{"formula": "Ru2NiSn", "sg": "P4/mmm, no. 123", "xc": "r2SCAN", "energy of formation [eV per atom]": 0.12}
{"formula": "CrS", "sg": "P63/mmc, no. 194", "case": "ε_biax = +2.4% in the (0001) plane, all other strains zero", "xc": "HSE06", "calculated band gap [eV]": 0.00}
{"formula": "LaBiIn2O6", "sg": "Pmn21, no. 31", "xc": "PBEsol", "longest distance from O to its first shell of neighbours [Å]": 2.548}
{"formula": "TaTi5", "sg": "P6/mmm, no. 191", "xc": "HSE06", "calculated band gap [eV]": 0.00}
{"formula": "K2TaNbO6", "sg": "Imm2", "xc": "HSE06", "remark": "doubtful", "hole mass (harmonic mean over directions) [m_e]": 1.421}
{"formula": "Nb3PtS8", "sg": "P-3m1, no. 164", "xc": "r²SCAN+D3(BJ)", "volume [Å³ per atom]": 19.3}
{"formula": "MgCd6Te7", "sg": "R3m, no. 160", "xc": "r2SCAN", "density [g/cm³]": 5.389, "mean distance to the nearest neighbour [Å]": 2.830, "lattice constant a [Å]": 4.630, "lattice constant c [Å]": 79.27, "mean distance from the Cd site to its 4 nearest neighbours [Å]": 2.839}
{"formula": "SrLa2Cu3Ag3", "sg": "P-62m, no. 189", "xc": "LDA", "calculated band gap [eV]": 0.00}
{"formula": "graphite (C)", "sg": "P63/mmc", "case": "-0.75% uniaxial strain along [1-100]", "xc": "r²SCAN+rVV10", "reflectance at 589 nm [%]": 27.11, "refractive index at 589 nm": 2.510, "extinction coefficient at 589 nm": 1.206, "refractive index at 193 nm": 0.813, "extinction coefficient at 193 nm": 0.648, "experiment": "unstrained C (graphite, P63/mmc): refractive index 2.52 (at 550 nm, ellipsometry)"}
{"formula": "Ta2CoPt2CuAl2", "sg": "P-4m2, no. 115", "xc": "N12", "remark": "doubtful: it includes the strain energy of another functional's geometry", "energy of formation [eV per atom]": -0.44}
{"formula": "TlVF8", "sg": "Amm2", "xc": "DSH", "calculated smallest direct gap [eV]": 6.448, "median energy of the optical transitions [eV]": 11.31}
{"formula": "Hg2GeTe4", "sg": "I-4, no. 82", "xc": "HSE06", "calculated smallest direct gap [eV]": 0.830, "experiment": "band gap 0.4 eV (polycrystal, Goldsmid-Sharp estimate from the measured Seebeck maximum)"}
{"formula": "MnFe2Si3", "sg": "Cmmm, no. 65", "case": "using the MnFe2Ge3 cell parameters", "xc": "HSE06", "remark": "doubtful", "bulk modulus [GPa]": 57}
{"formula": "Ta4Ru5Ag", "sg": "C2/m, no. 12", "xc": "r2SCAN", "mean distance from the Ta site to its first shell of neighbours [Å]": 2.835}
{"formula": "La4MoSbSe2", "sg": "P2/m, no. 10", "xc": "PBEsol", "net moment [μB per atom]": 0.13}
{"formula": "FeCo3Pd4Ni6", "sg": "Pm, no. 6", "xc": "SevenNet-l3i5 (machine-learned potential)", "lowest optical phonon at the zone centre (negative if imaginary) [cm⁻¹]": 46.67}
{"formula": "ScZrTaO6", "sg": "P-31c, no. 163", "xc": "HLE17", "hole mass (harmonic mean over directions) [m_e]": 1.338}
{"formula": "FeSnPb", "sg": "Ima2, no. 46", "case": "using the RuSnPb cell parameters", "xc": "PBEsol", "mean distance to the nearest neighbour [Å]": 2.791, "mean distance from the Fe site to its 10 nearest neighbours [Å]": 2.832}
{"formula": "tetragonal CsAuBr3 perovskite", "sg": "I4/mmm", "xc": "r2SCAN", "mean electron mass [electron masses]": 0.19}
{"formula": "6H-Ba4Ta2O9", "sg": "P63/m, no. 176", "case": "-2.4% uniaxial strain parallel to [1-100]", "xc": "HSE06", "lattice constant a [Å]": 5.996, "lattice constant c [Å]": 16.63, "density [g/cm³]": 6.658, "mean distance to the nearest neighbour [Å]": 2.139, "shortest distance from Ta to its first shell of neighbours [Å]": 1.885, "longest distance from Ta to its first shell of neighbours [Å]": 1.890, "experiment": "unstrained Ba4Ta2O9 (P63/m): a = 6.189, c = 16.128 Å (diffraction)"}
{"formula": "SrAg5", "sg": "F-43m, no. 216", "xc": "r2SCAN", "energy of formation [eV per atom]": -0.14}
{"formula": "VNiAs", "sg": "Pnma, no. 62", "case": "+3% strain along [100], no Poisson relaxation", "xc": "PBEsol", "density of states within about 0.4 eV of the Fermi level [states/eV per atom]": 0.864, "energy relative to the unstrained cell [meV/atom]": 8.431, "uniaxial stress, positive in tension [GPa]": 7.117}
{"formula": "MnGaNO", "sg": "Pca21", "xc": "MACE-MPA-0 (machine-learned potential)", "remark": "not the ground state", "shear modulus (Hill average) [GPa]": 54.35, "Young's modulus (Hill average) [GPa]": 143.9, "Poisson's ratio (Hill average)": 0.324, "longitudinal speed of sound in a polycrystal [km/s]": 6.496, "transverse speed of sound in a polycrystal [km/s]": 3.314, "elastic Debye temperature [K]": 470.5}
{"formula": "Pb4SbBr5", "sg": "C2/m", "xc": "HSE06", "calculated band gap [eV]": 1.50}